Simulation summary

PBE predicts that GeSb2Se2Te2 in R-3m (at 4 GPa) has an electronic DOS in a window of about ±0.2 eV centered on the Fermi energy of 0.456 states/eV per atom. PBE predicts that Ba2CuS3 in P-6 (at 1.5 GPa) has a volume per atom of 33.9 Å^3/atom. PET-OMAD-S (machine-learned potential) gives ScInAlN3 in Cm an incompressibility of 152 GPa. PBE gives FeNi in R3̄m ((0001) plane strained biaxially by -1.6%) a net magnetization of 1.57 Bohr magnetons per atom. In the lab, unstrained Fe0.5Ni0.5 (alloy, Fm-3m) shows a saturation moment per atom of 1.65 μB (magnetisation). PET-MAD-S 1.6 (machine-learned potential) predicts that K2Au4CdS4 in Ibam (+1% biaxial strain in the (010) plane) has a volume per atom of 25.2 Å^3/atom. In experiments on unstrained K2Au4CdS4 (Ibam), the volume is 24.60 Å³/atom (diffraction). MACE-MPA-0 (machine-learned potential) gives Ba₂Te₃ in I4₁md a C44 of 8.87 GPa, a Voigt-Reuss-Hill Poisson ratio ν_VRH of 0.307, a longitudinal acoustic velocity (polycrystalline average) of 2.841 km s⁻¹, a polycrystalline shear wave velocity of 1.499 km s⁻¹ and a Debye temperature derived from elastic moduli of 145.5 K. PBE+D3 predicts that K3P in P63/mmc (remark: doubtful: the gap is so narrow that the bands may be inverted) has an average electron effective mass of 0.11 m_e. SevenNet-l3i5 (machine-learned potential) predicts that Ag₃Cu₃Sn₂ in R3m has a volume per atom of 17.1 Å^3/atom. r²SCAN gives In₃P₂Sb in I4̄m2 ((110) plane strained biaxially by -0.5%) a lowest optical phonon frequency at Γ (imaginary shown as negative) of 44.94 cm-1. TASK predicts that Ca₃SeTe₂ in P6̄m2 has an average electron effective mass of 0.52 m_e. PBE+D3(BJ) gives Mo₂S₇SeW₂ in Cm ((100) plane strained biaxially by +2.4%) a maximum first-shell bond length around sulfur of 2.428 angstrom and an ε⊥ (normal to the (100) plane) of -0.788 %. CHGNet 0.3.0 (machine-learned potential) gives Ga4Al2N3P3 in P3m1 (-1% biaxial strain in the (0001) plane) a strain energy of 1.501 meV/atom and a half-trace of the in-plane stress tensor (compression negative) of -1.490 GPa. PBE predicts that CaLaO₆Ru₂ in Fm3̄m (lattice parameters set to BaLaRu₂O₆ values) has a mean nearest-neighbor separation of 2.172 angstrom and a mean distance d_avg of the 12 nearest atoms from the Ca site of 2.836 angstrom. vdW-DF-cx gives Ge₃Ru₄Sn in R3 ((0001) plane strained biaxially by +0.8%) a strain energy of 1.912 meV/atom and a half-trace of the in-plane stress tensor (compression negative) of 2.500 GPa. PBEsol predicts that a free-standing 2D crystal of BiSbTe₃ has a cell parameter a of 4.290 angstrom, a cell parameter along the b axis of 7.444 angstrom, a mean nearest-neighbor separation of 3.013 angstrom and a distance between the outermost atomic planes of 7.439 angstrom. r²SCAN gives Ta3VO10 in Pm a calculated lowest direct bandgap of 1.870 eV. PET-MAD-S 1.6 (machine-learned potential) predicts that Ga₃InP₄ in Cm has a volume per atom of 21.5 Å^3/atom. SCAN gives Si₈TaW₃ in Immm (remark: doubtful: it includes the strain energy of another functional's geometry) a formation energy of -0.27 eV atom⁻¹. LDA gives BiSb₃SeTe₅ in R3m (uniaxial strain ∥ [001]: -1.5%) (remark: doubtful: the gap is so narrow that the bands may be crossed or inverted) a calculated band gap of 0.10 eV. MEAM (force field) gives gamma-AlTi a volume per atom of 16.5 Å^3/atom. rSCAN predicts that Y4PO4Cl in P2/m has a calculated band gap of 1.62 eV. PET-OMAD-S (machine-learned potential) gives Ag₂TiZn in Fm3̄m a formation energy of -0.03 eV atom⁻¹. PBE predicts that Ge₅Mn₂Tl₅ in Cmcm has a formation energy of 0.14 eV atom⁻¹. r²SCAN gives rutile F₂Fe in P4₂/mnm ((001) plane strained biaxially by -1%) a volume per atom of 11.9 Å^3/atom. As measured, unstrained F2Fe (P42/mnm) has a volume of 12.16 Å³/atom (diffraction).